r2SCAN+U gives Li$_{2}$Ni$_{3}$O$_{6}$ [#2] a volume of 9.1 Å³/atom.
r2SCAN meta-GGA gives TaNb14Al [P4/mmm] a volume of 17.9 Å³/atom.
r2SCAN meta-GGA predicts that SrAg$_{6}$Al$_{4}$ [#187] has a volume of 19.1 Å³/atom.
r2SCAN+rVV10 gives LaPuH$_{2}$I$_{4}$ [#187] a volume of 28.8 Å³/atom.
r2SCAN meta-GGA predicts that RhPdSb [P4/nmm] has a volume of 17.6 Å³/atom.
r2SCAN+U gives LaZn$_{3}$Ti$_{4}$O$_{12}$ [#204] a volume of 10.6 Å³/atom.
r2SCAN meta-GGA predicts that Sr$_{4}$TiOsO$_{8}$ [#65] has a volume of 13.8 Å³/atom.
r2SCAN+U predicts that BaFe$_{2}$Nb$_{2}$(PO$_{4}$)$_{6}$ [#146] has a volume of 13.7 Å³/atom.
r2SCAN meta-GGA predicts that Ni2Pt [Fmm2] has a volume of 12.4 Å³/atom.
r2SCAN meta-GGA gives Cu3ZnGe [P-1] a volume of 13.3 Å³/atom.
r2SCAN meta-GGA gives CaIrGa$_{3}$ [#107] a volume of 19.2 Å³/atom.
r2SCAN+rVV10 gives Sc2AsI2 [P-3m1] a volume of 27.7 Å³/atom.
r2SCAN+rVV10 gives Ba2Cd2O2TeSe [P3m1] a volume of 26.4 Å³/atom.
r2SCAN+rVV10 predicts that BiInSe2 [R-3m] has a volume of 28.1 Å³/atom.
r2SCAN meta-GGA predicts that Cu$_{2}$HfSeS$_{2}$ [#12] has a volume of 19.1 Å³/atom.
r2SCAN meta-GGA predicts that Ti$_{4}$VCo$_{3}$ [#47] has a volume of 13.9 Å³/atom.
r2SCAN meta-GGA predicts that Ni$_{6}$ZnSb [#187] has a volume of 11.8 Å³/atom.
r2SCAN meta-GGA gives HfPdCu$_{2}$ [#59] a volume of 14.6 Å³/atom.
r2SCAN meta-GGA gives Ca2RhIrGe4 [Amm2] a volume of 19.0 Å³/atom.
r2SCAN+rVV10 gives Na$_{3}$Cd$_{2}$NpSe$_{6}$ [#12] a volume of 24.1 Å³/atom.
r2SCAN meta-GGA gives Y2Al3Si4 [Cmce] a volume of 18.2 Å³/atom.
r2SCAN meta-GGA gives ZrCuGa [#194] a volume of 16.2 Å³/atom.
r2SCAN meta-GGA predicts that Al$_{2}$O$_{3}$ [#14] has a volume of 10.5 Å³/atom. When Al2O3 (R-3c) is measured, the volume is 8.47 Å³/atom (diffraction).
r2SCAN meta-GGA predicts that NaRu(PO$_{4}$)$_{2}$ [#148] has a volume of 12.7 Å³/atom.